First-principles data

compound; symmetry; theory; formation energy from the elements [eV/atom]; expt.
Pd2Ga; Pnma, #62; r²SCAN; -0.64; formation enthalpy -193 kJ/mol (give or take 0.021, by high-temperature direct synthesis calorimetry)